Computed values

Task: estimate the revPBE+D3 result for orthopyroxene MnGeO₃ (remark: D3 may have made this false).
Answer: computed lowest direct bandgap 0.45 eV

Q: What does revPBE give for KAl3(SO4)2(OH)6 (space group R-3m)?
A: The elastic tensor component C33 is 32.9 GPa, the elastic tensor component C44 is 22.2 GPa and the elastic tensor component C66 is 54.0 GPa.

Task: estimate the revPBE+D3 result for monoclinic K₃GdF₆ (space group P2₁/c, no. 14).
Answer: spin magnetic moment of Gd 6.79 μB

Task: estimate the MS2 result for wurtz-kesterite Li₂ZnSnSe₄.
Answer: E_f -0.85 eV per atom

Task: estimate the vdW-DF3-opt2 result for hexagonal Ce₃Ga₃Ge₂O₁₀S₃ (space group P6̄2c, no. 190).
Answer: E_f -2.21 eV per atom

Task: estimate the r2SCAN-L result for GaP.
Answer: atomic volume 20.3 A^3/atom
Experiment gives it a volume of 20.24 Å³/atom (diffraction).

Task: estimate the rev-vdW-DF2 result for tetragonal ErAu₂ (space group I4/mmm, no. 139).
Answer: atomic volume 20.2 A^3/atom
In the lab, it shows a volume of 19.94 Å³/atom (diffraction).

Task: estimate the HSE06+D3 result for RbBa2P5O15 (space group Pc).
Answer: E_f -2.64 eV per atom

Task: estimate the G₀W₀@r2SCAN result for monoclinic Tl₂TeI₆ (space group P2₁/c, no. 14) (lattice parameters and atomic positions from r2SCAN+rVV10).
Answer: computed bandgap 2.46 eV
When it is measured, the optical gap is 1.47 eV (optical).

Q: What does revPBE+D3 give for half-Heusler LiCdP (space group F4̄3m, no. 216)?
A: The E_f is -0.48 eV per atom.

Task: estimate the B3LYP result for double perovskite Ca₂AlNbO₆ (remark: of the electrons alone, at long wavelengths).
Answer: real part of the refractive index 2.00 and optical anisotropy Δn 0.0144

Q: What does PBE+U give for columbite CoNb₂O₆ (remark: of the electrons alone, at long wavelengths)?
A: The real part of the refractive index is 2.40 and the optical anisotropy Δn is 0.143.

Task: estimate the PET-OMat (a learned potential that was trained on PBE), at its own relaxed structure and not DFT's result for half-Heusler TiCoSn.
Answer: E_f -0.34 eV per atom

Q: What does PBEsol give for rocksalt LaP (space group Fm3̄m, no. 225)?
A: The atomic volume is 26.7 A^3/atom.
Measurements on it find a volume of 27.18 Å³/atom (diffraction).

Q: What does r2SCANh give for orthorhombic LiClO₄ (space group Pnma, no. 62)?
A: The computed bandgap is 8.20 eV.

Q: What does rev-vdW-DF2 give for trigonal RbFeMo₂O₈ (space group P3̄m1, no. 164)?
A: The atomic volume is 17.5 A^3/atom.

Task: estimate the PBE+U result for cubic MgCr₂O₄ (space group Fd3̄m, no. 227).
Answer: lattice constant a 8.433 Å
Experimentally, MgCr2O4 (Fd-3m) has a = 8.333 Å (diffraction).

Q: What does PBE+U give for BaV2O5(SeO3) (space group Pnma)?
A: The lattice constant a is 14.293 Å, the unit-cell parameter b is 5.425 Å and the c lattice constant is 9.250 Å.
As measured, it has a = 13.929, b = 5.379, c = 8.985 Å (296 K, diffraction, on the paper's own axes).

Q: What does r²SCAN give for chalcopyrite CdGeAs2 (space group I-42d)?
A: The lattice constant a is 5.984 Å and the c lattice constant is 11.313 Å.
When it is measured, a = 5.943, c = 11.217 Å (tetragonal).

Q: What does HSE06 give for hexagonal Na₂O₂ (space group P6̄2m, no. 189)?
A: The computed lowest direct bandgap is 4.44 eV.

Q: What does PBE0 give for cubic ZnS₂ (space group Pa3̄, no. 205)?
A: The computed bandgap is 3.20 eV.
Experiment gives it a band gap of 2.7 eV.

Task: estimate the PBE0 result for orthorhombic Rb(H₂SeO₃)(HSeO₃) (space group P2₁2₁2₁, no. 19).
Answer: E_f -1.05 eV per atom

Q: What does OFR2 give for hexagonal PrNi₅ (space group P6/mmm, no. 191) (remark: 4f moments left out)?
A: The spin magnetic moment of Ni is 0.40 μB.

Task: estimate the vdW-DF2 result for tetragonal Zn₃P₂S₈ (space group P4̄n2, no. 118).
Answer: atomic volume 23.4 A^3/atom
As measured, it has a volume of 21.31 Å³/atom (diffraction).